{"compound": "SrMgGe", "space_group": "F-43m", "system": "on the lattice of CaMgGe", "method": "DFT-PBEsol", "stiffness matrix element C44 [GPa]": 18.63, "Poisson's ratio (Voigt–Reuss–Hill average)": 0.312, "v_L (polycrystal) [km s⁻¹]": 4.826, "polycrystalline transverse sound velocity [km s⁻¹]": 2.525, "elastic-constant Debye temperature T_D [K]": 286.4}
{"compound": "tetragonal Mo₅As₄", "space_group": "I4/m", "method": "PET-OMAD-S (machine-learned potential)", "cell volume per atom [A^3/atom]": 16.5}
{"compound": "cubic tin(II) oxide", "space_group": "Fm3̄m", "method": "DFT (LDA)", "cell volume per atom [A^3/atom]": 15.6, "experimental value": "SnO (P4/nmm): volume 18.13 Å³/atom (296 K, diffraction)"}
{"compound": "monoclinic RuNiSi₂", "space_group": "P2₁", "method": "PET-OMat-S (machine-learned potential)", "cell volume per atom [A^3/atom]": 12.3}
{"compound": "hexagonal TaRuN₂", "space_group": "P6̄m2", "method": "PET-OMat-S (machine-learned potential)", "frequency of the lowest Γ-point optical mode (negative values denote imaginary frequencies) [cm⁻¹]": -170.6}
{"compound": "monoclinic CoPtAl₅", "space_group": "Cm", "method": "DFT-PBEsol", "density of states within about 0.2 eV of the Fermi energy [states/eV per atom]": 0.411}
{"compound": "trigonal PbSiP₂", "space_group": "P3m1", "system": "under 4 GPa", "method": "PBE+D3(BJ)", "cell volume per atom [A^3/atom]": 23.0}
{"compound": "tetragonal CoAgAl₂", "space_group": "P4/mmm", "system": "-1% strain applied along the [001] axis", "method": "DFT-PBEsol", "a [angstrom]": 2.861, "lattice parameter c [angstrom]": 6.631, "mass per unit volume [g/cm³]": 6.753, "average nearest-neighbor distance ⟨d_NN⟩ [angstrom]": 2.538, "shortest Ag nearest-neighbour distance [angstrom]": 2.797, "largest Ag–ligand distance in the first coordination shell [angstrom]": 2.861}